Simulation summary

At the LDA level, CdHg4SeTe4 (space group Imm2) shows a volume per atom of 31.5 Å³/atom.
According to PET-OMat-S (machine-learned potential), the Zr-Ta-Fe compound ZrTa2Fe3 (space group P4/mmm) (+1.2% equibiaxial strain in (001)) has a volume per atom of 15.1 Å³/atom.
At the rev-vdW-DF2 level, tantalum platinum selenide (TaPtSe4) (space group P-3m1) (P-3m1 ordered phase, 50% dissimilar pairs) shows a volume per atom of 22.4 Å³/atom.
At the TPSS level, indium tungsten oxide (In6WO12) (space group R-3) (+3.6% strain applied along the [0001] axis) shows a volume per atom of 12.8 Å³/atom. In the lab, unstrained In6WO12 (R-3) shows a volume of 12.19 Å³/atom (diffraction).
At the MACE-MPA-0 (machine-learned potential) level, Ti5Si (space group Cmmm) shows a volume per atom of 16.1 Å³/atom.
At the PET-OMAD-S (machine-learned potential) level, mercury zinc telluride (Hg4Zn3Te7) (space group R3m) (R3m ordered phase, 29% dissimilar pairs) shows a volume per atom of 31.7 Å³/atom.
At the PET-OMat-S (machine-learned potential) level, the Pt-Pb-Al compound Pt6PbAl (space group P4/mmm) shows a volume per atom of 16.4 Å³/atom.
According to r²SCAN, Y3Lu3Zn2N2 (space group R-3m) has a volume per atom of 20.6 Å³/atom.
At the HSE06 level, the U-Sn compound USn (space group R-3m) (remark: doubtful: it relaxed to a cell whose proportions differ from the given one's by over 8%) shows a volume per atom of 25.8 Å³/atom.
According to PBEsol, PbS2 (space group I4/mcm) has a volume per atom of 22.9 Å³/atom.
According to PBEsol, HfS7SeSn3 (space group R3m) (-2.4% equibiaxial strain in (0001)) has a volume per atom of 22.6 Å³/atom.
At the rev-vdW-DF2 level, LuHBrI (space group P3m1) shows a volume per atom of 23.0 Å³/atom.